Computed values

* Zn4Ni2Y in P4_2/mnm, (001) surface, 8.0 Å film: r2SCAN theoretical energy gap 0.0 eV
* Zr2InN in R-3m, (11-20) surface, 9.8 Å film: HSE06 theoretical energy gap 0.0 eV
* Pd2PuSi2 in I4/mmm: OFR2 (remark: not the ground state) theoretical energy gap 0.0 eV
* GaIn2N3 in P-3m1, (10-10) surface, 11.0 Å film: r2SCAN theoretical energy gap 0.0 eV
* Zr6B2CS3 in C2/m: r2SCAN theoretical energy gap 0.0 eV
* Ti2WSiC4 in P3m1, (11-20) surface, 6.5 Å film: HSE06 theoretical energy gap 0.6 eV
* Ir3CoAg4Te8 in R-3m: GW (G0W0@HSE06) (remark: doubtful: the step to a band edge, which was taken from another method's bands, may not hold here) theoretical energy gap 1.1 eV
* Ga2Ca3O6 in I4/mmm, (101) surface, 11.1 Å film: HSE06 theoretical energy gap 3.4 eV
* Al5Cu in Pmmm, (110) surface, 9.0 Å film: HSE06 theoretical energy gap 0.0 eV
* Co11Pb4Si in Pm-3m: r2SCAN theoretical energy gap 0.0 eV
* CuYOSe in P4/nmm, (100) surface, 9.6 Å film: LDA theoretical energy gap 0.7 eV; vs observed: bulk CuYOSe (P4/nmm): optical gap = 2.58 eV (polycrystal, bulk)
* InAgMg2Se4 in Cm, (010) surface, 8.5 Å film: BLYP theoretical energy gap 1.4 eV
* ZrTiO4 in Pmc21: r2SCAN theoretical energy gap 3.2 eV; vs observed: ZrTiO4 (alloy, Pbcn): band gap = 3.65 eV (diffuse reflectance at room temperature)
* HgCd2SSeTe in C2: optB88-vdW theoretical energy gap 0.0 eV
* GaAl2B2N5 in Imm2, (010) surface, 7.1 Å film: GW (G0W0@r2SCAN) theoretical energy gap 3.3 eV
* AlAuNb in P6_3/mmc, (11-20) surface, 4.4 Å film: PBEsol theoretical energy gap 0.0 eV
* ScCeSb in I4/mmm: TASK theoretical energy gap 0.0 eV
* RuMo8 in I4/mmm: HSE06 theoretical energy gap 0.0 eV
* VO2 in C2/m: HSE06 (remark: doubtful) theoretical energy gap 0.5 eV; vs observed: VO2 (monoclinic): band gap = 0.7 eV (semiconducting phase below 68 C)
* In2Pd4Ti3 in P-3m1, (10-10) surface, 7.7 Å film: MS-B86bl theoretical energy gap 0.0 eV
* TaHf3SiC in Aem2: HISS theoretical energy gap 0.0 eV
* Ni4YP2 in P4_2/mnm, (001) surface, 7.1 Å film: MVS theoretical energy gap 0.0 eV
* V3Se in Pm-3n: AM05 theoretical energy gap 0.0 eV
* SrSnTeO6 in P312, (11-20) surface, 10.7 Å film: HISS+SOC theoretical energy gap 4.4 eV
* Ag2BaSiS2Te2 in C2: HSE06 theoretical energy gap 1.7 eV
* ReTl2Cl6 in Fm-3m: HISS (remark: not the ground state) theoretical energy gap 3.5 eV
* In3PAs2 in Imm2, (100) surface, 8.5 Å film: PBEsol theoretical energy gap 1.0 eV; vs observed: bulk In3PAs2 (alloy, F-43m): band gap = 0.7 eV (0 K, transmission edge and photoluminescence)
* VTi3O8 in Immm: HSE06 theoretical energy gap 2.3 eV
* CoSb2-type rhodium diphosphide, (100) surface, 15.8 Å film: HISS theoretical energy gap 0.4 eV; vs observed: bulk RhP2 (P21/c): optical gap = 1.0 eV (powder, 298 K, approximate, diffuse reflectance)
* YScAg4 in P4/mmm, (101) surface, 10.0 Å film: HSE06 theoretical energy gap 0.0 eV
* TlCl in Fm-3m, (001) surface, 19.0 Å film: GW (G0W0@r2SCAN) theoretical energy gap 4.7 eV; vs observed: bulk TlCl (Pm-3m): band gap = 3.22 eV (indirect)
* ZnFeHf4 in P4/mmm: HSE06 theoretical energy gap 0.0 eV